Computed values

MgZnHfSnO6 (space group #146) (-1.2% uniaxial deformation along [0001]) was studied in HSE06@PBE, where its theoretical smallest direct gap equals 5.114 eV.
Experimentally, CuBr (F-43m) has a band gap of 2.94 eV (298 K). CuBr (space group #194) was studied in GW (G0W0@PBEsol), where its theoretical smallest direct gap equals 1.152 eV.
In the lab, GaS (3-layer polytype, R-3m) shows a band gap of 2.55 eV (film, room-temperature photoluminescence). Within r²SCAN+rVV10, GaS (space group #166) ((0001) in-plane biaxial strain of +1.2%) is found to have a theoretical smallest direct gap of 1.754 eV.
NaMgAs (space group #129) was studied in GW (G0W0@PBE), where its theoretical smallest direct gap equals 1.602 eV.